Computed values

r2SCANh predicts that Cu2Al2TeSe3 (space group C2) has a clamped-ion dielectric permittivity ε(∞) of 6.76, a lowest optical phonon frequency at Γ of 63 cm⁻¹ and a highest Γ-point phonon frequency including LO–TO splitting of 382 cm⁻¹.
HSE06 predicts that monoclinic wolframite NbScO<sub>4</sub> has a clamped-ion dielectric permittivity ε(∞) of 4.57, a lowest optical phonon frequency at Γ of 141 cm⁻¹ and a highest Γ-point phonon frequency including LO–TO splitting of 868 cm⁻¹.
HSE06+D3 gives ZnGaPS (space group R3m) a clamped-ion dielectric permittivity ε(∞) of 6.83, a lowest optical phonon frequency at Γ of 76 cm⁻¹ and a highest Γ-point phonon frequency including LO–TO splitting of 422 cm⁻¹.
HSE06 gives LiTiO<sub>5</sub>As (space group Pnma) a clamped-ion dielectric permittivity ε(∞) of 3.42, a lowest optical phonon frequency at Γ of 64 cm⁻¹ and a highest Γ-point phonon frequency including LO–TO splitting of 1030 cm⁻¹.
r2SCAN predicts that MgCaF<sub>4</sub> (space group P2<sub>1</sub>/c) has a clamped-ion dielectric permittivity ε(∞) of 2.07, a lowest optical phonon frequency at Γ of 68 cm⁻¹ and a highest Γ-point phonon frequency including LO–TO splitting of 583 cm⁻¹.
r2SCAN gives Mg3MoO6 (space group R3) a clamped-ion dielectric permittivity ε(∞) of 4.25, a lowest optical phonon frequency at Γ of 203 cm⁻¹ and a highest Γ-point phonon frequency including LO–TO splitting of 811 cm⁻¹.
In experiments on AlCuO2 (R-3m), the electronic permittivity is 5.1 (single crystal, in the basal plane, fit to refractive-index dispersion from interference fringes). r2SCANh predicts that 2H-AlCuO<sub>2</sub> (space group P6<sub>3</sub>/mmc) has a clamped-ion dielectric permittivity ε(∞) of 4.83, a lowest optical phonon frequency at Γ of 74 cm⁻¹ and a highest Γ-point phonon frequency including LO–TO splitting of 897 cm⁻¹.
HSE06, on the structure from r2SCAN+U gives ZrGd<sub>2</sub>O<sub>5</sub> (space group Cmcm) a clamped-ion dielectric permittivity ε(∞) of 3.54.
r2SCANh predicts that GaGeO<sub>3</sub> (space group P-31m) has a clamped-ion dielectric permittivity ε(∞) of 3.54, a lowest optical phonon frequency at Γ of 147 cm⁻¹ and a highest Γ-point phonon frequency including LO–TO splitting of 818 cm⁻¹.
r2SCANh predicts that perovskite InBiO<sub>3</sub> (space group Pna2<sub>1</sub>) has a clamped-ion dielectric permittivity ε(∞) of 5.11, a lowest optical phonon frequency at Γ of 56 cm⁻¹ and a highest Γ-point phonon frequency including LO–TO splitting of 612 cm⁻¹.
Experimentally, Mg2Ge (Fm-3m) has an electronic permittivity of 13.9. r2SCAN gives antifluorite Mg<sub>2</sub>Ge a clamped-ion dielectric permittivity ε(∞) of 12.95, a lowest optical phonon frequency at Γ of 222 cm⁻¹, a highest Γ-point phonon frequency including LO–TO splitting of 272 cm⁻¹ and a maximum principal static relative permittivity of 19.39.
HSEsol gives CdSr<sub>2</sub>O<sub>2</sub>I<sub>2</sub> (space group C2/m) a clamped-ion dielectric permittivity ε(∞) of 4.05, a lowest optical phonon frequency at Γ of 53 cm⁻¹ and a highest Γ-point phonon frequency including LO–TO splitting of 601 cm⁻¹.
HSE06, on the structure from r2SCAN+U gives V<sub>4</sub>FeLi<sub>3</sub>O<sub>12</sub> (space group C2) a clamped-ion dielectric permittivity ε(∞) of 4.30.
r2SCAN gives defect chalcopyrite In<sub>2</sub>CdTe<sub>4</sub> a clamped-ion dielectric permittivity ε(∞) of 8.45.
HSE06, on the structure from r2SCAN+rVV10 predicts that Sr2Mn2Sb2O (space group P63/mmc) has a clamped-ion dielectric permittivity ε(∞) of 8.53.
HSE06, on the structure from r2SCAN predicts that MoScO<sub>4</sub> (space group Pbcn) has a clamped-ion dielectric permittivity ε(∞) of 6.34.